Simulation summary

ordered Mg0.4Zn0.6Te (I-4m2), +0.75% uniaxial strain along [110] / GGA-PBEsol (remark: without LO-TO splitting) / highest Γ-point phonon frequency 299 cm⁻¹
ZrLi2Cl6 (R-3) / r²SCAN+D3(BJ) (remark: without LO-TO splitting) / highest Γ-point phonon frequency 352 cm⁻¹
HfSe (P63/mmc), on the lattice of TiSe / MACE-MPA-0 (machine-learned potential) (remark: without LO-TO splitting) / highest Γ-point phonon frequency 294 cm⁻¹
K2GaAlO4 (P2/m) / MACE-MPA-0 (machine-learned potential) (remark: without LO-TO splitting) / highest Γ-point phonon frequency 556 cm⁻¹
Al3Ga2Sb2As3 (Cm), -0.5% biaxial strain in the (001) plane / GGA-PBEsol (remark: without LO-TO splitting) / highest Γ-point phonon frequency 353 cm⁻¹
WAlO4 (Cmmm), -1.5% uniaxial strain along [001] / HSE (remark: without LO-TO splitting) / highest Γ-point phonon frequency 908 cm⁻¹
Sn2Ge7Si3 (P3m1), +1.5% shear strain between [1-100] and [11-20] / SG4 (remark: without LO-TO splitting) / highest Γ-point phonon frequency 445 cm⁻¹
Ag2Ir5 (I4/mmm) / r²SCAN (remark: without LO-TO splitting) / highest Γ-point phonon frequency 205 cm⁻¹
Pb4SSe2Te (R3m), at 6 GPa / r²SCAN (remark: without LO-TO splitting) / highest Γ-point phonon frequency 222 cm⁻¹
stannite-type SnCdCu2Te4, +2.25% uniaxial strain along [100], other dimensions held / r²SCAN (remark: without LO-TO splitting) / highest Γ-point phonon frequency 181 cm⁻¹; vs expt.: unstrained SnCdCu2Te4 (I-42m): highest zone-centre phonon = 196 cm⁻¹ (powder, Raman)
Hf2YN3 (P-3m1), +2% uniaxial strain along [0001], other dimensions held / SevenNet-0 (machine-learned potential) (remark: without LO-TO splitting) / highest Γ-point phonon frequency 405 cm⁻¹
Pb5SnTe6 (C2/m) / r²SCAN (remark: without LO-TO splitting) / highest Γ-point phonon frequency 107 cm⁻¹